First-principles data

GGA-PBE run on bismuth chloride, free-standing 2D crystal, at the lattice parameters of YCl3 (remark: without LO-TO splitting) finished: highest-frequency Γ mode without LO–TO splitting = 248 cm^-1
SevenNet-l3i5 (machine-learned potential) run on Pt4NiAl5 (P3m1) finished: wavenumber of the lowest-lying optical phonon at the Brillouin zone centre (negative if imaginary) = 53.51 cm^-1
GGA-PBEsol run on MnFe3 (P2/m), strained +2.25% in shear between [001] and [010] finished: mean nearest-neighbour (NN) spacing = 2.388 Å, shortest bond length from Mn to its first coordination sphere = 2.387 Å, first-shell Mn bond distance (max.) = 2.434 Å
r²SCAN run on V2CO (R-3m) finished: DOS(E_F) = 0.479 states/eV per atom, average Fermi velocity = 4.371 10⁵ m/s
WC run on scandium aluminate (I4/mcm), pressure: 8 GPa finished: mean atomic volume = 9.1 Å^3/atom [experiment: ScAlO3 (Pnma) at ambient pressure: volume 9.30 Å³/atom (diffraction)]
GW (G₀W₀@LDA) run on tausonite (strontium titanate) finished: theoretical min. direct gap = 3.836 eV [experiment: smallest direct gap 3.75 eV (cubic perovskite, Γ-Γ)]
GGA-PBEsol run on LaYAl2O6 (I-42m) finished: directional harmonic mean hole mass ⟨1/m_h*⟩⁻¹ = 1.060 m₀
GGA-PBEsol run on cubic dititanium carbide finished: mean atomic volume = 13.0 Å^3/atom
GGA-PBEsol run on Ga2AlP2As (P3m1) finished: wavenumber of the lowest-lying optical phonon at the Brillouin zone centre (negative if imaginary) = 63.42 cm^-1
PBE+D3(BJ) run on TaSnSe4 (P2/m), +4.5% strain along the [001] axis, no transverse cell relaxation finished: mean nearest-neighbour (NN) spacing = 2.635 Å, shortest bond length from Se to its first coordination sphere = 2.604 Å, first-shell Se bond distance (max.) = 2.881 Å
GGA-PBE run on Li3VO4 (Pmn21), +1.6% uniaxial strain along [010] finished: a-axis lattice constant = 6.318 Å, unit-cell edge length b = 5.560 Å, lattice parameter c = 4.980 Å, mass density = 2.577 g/cm3, mean nearest-neighbour (NN) spacing = 1.822 Å, shortest bond length from V to its first coordination sphere = 1.725 Å [experiment: Li3VO4 (Pmn21): a = 6.326, b = 5.446, c = 4.947 Å (diffraction, on the paper's own axes)]
GGA-PBE run on Cd2ZnTe3 (P3m1), P3m1 order with 17% unlike pairs finished: configurational energy relative to the ordered P3m1 structure containing 33% unlike pairs = 0.076 meV/atom
SCAN run on 211 MAX phase vanadium aluminum carbide finished: mean density of states in a window of roughly ±0.2 eV centred on E_F = 0.546 states/eV per atom
r²SCAN run on Nb3WC2 (Cm) finished: a-axis lattice constant = 11.13 Å, unit-cell edge length b = 3.111 Å, lattice parameter c = 5.394 Å, mass density = 9.877 g/cm3, mean nearest-neighbour (NN) spacing = 2.161 Å, conventional unit cell angle β = 118.9 °
r²SCAN run on Fe2HgP2O8 (Fddd) finished: maximum atom-resolved spin moment = 3.690 μ_B
GGA-PBEsol run on ordered GaP0.4As0.4Sb0.2 (I-4m2), (001) in-plane biaxial strain of +1.2% finished: electron band mass = 0.04 m₀
rev-vdW-DF2 run on MoCl6 (Im-3m) finished: electron band mass = 2.14 m₀
HSEsol run on Ce2ScLuO6 (P3m1) finished: magnetic moment per atom = 0.20 μB per atom
HSE run on galena (lead sulfide) (Fm-3m) finished: theoretical band gap = 0.93 eV [experiment: band gap 0.41 eV (cubic, 298 K)]
GGA-PBE run on Pb2HfGeN4 (Cm), +3% strain along the [100] axis, no transverse cell relaxation finished: electron band mass = 0.55 m₀
GGA-PBE run on TiSi2O6 (C222), (001) in-plane biaxial strain of +1% finished: a-axis lattice constant = 5.231 Å, unit-cell edge length b = 9.586 Å, lattice parameter c = 5.783 Å, mass density = 2.291 g/cm3, mean nearest-neighbour (NN) spacing = 1.653 Å, shortest bond length from Si to its first coordination sphere = 1.628 Å
MACE-MPA-0 (machine-learned potential) run on Hf4ZrCN4 (Imm2) finished: mean atomic volume = 11.9 Å^3/atom
PET-OMat-S (machine-learned potential) run on titanium dioxide-II, (010) in-plane biaxial strain of -2.4% finished: mean atomic volume = 10.3 Å^3/atom [experiment: unstrained TiO2 (P42/mnm): volume 10.41 Å³/atom (diffraction)]
r²SCAN run on Ruddlesden-Popper strontium orthostannate (I4/mmm), (001) in-plane biaxial strain of +2% finished: mean atomic volume = 15.3 Å^3/atom